DFT results

With PET-OMAD-S (machine-learned potential), we obtain for Sb3Te2 [R-3m, rhombohedral] (remark: doubtful: it relaxed to a cell whose proportions differ from the given one's by over 8%) a formation energy from the elements of -0.07 eV atom⁻¹.
With vdW-DF2, we obtain for InSe [C2/m, monoclinic] (remark: without LO-TO splitting) a highest Γ-point phonon frequency of 190 cm⁻¹. Experiment gives InSe (gamma (layered), R3m) a highest zone-centre phonon of 227 cm⁻¹ (Raman).
With r²SCAN, we obtain for Ni2P [I4/mcm, tetragonal] (under 8 GPa) a density of states within about 0.2 eV of the Fermi energy of 0.637 states/eV per atom.
With LDA, we obtain for LiClF2 [P63/mmc] a calculated E_gap of 0.85 eV.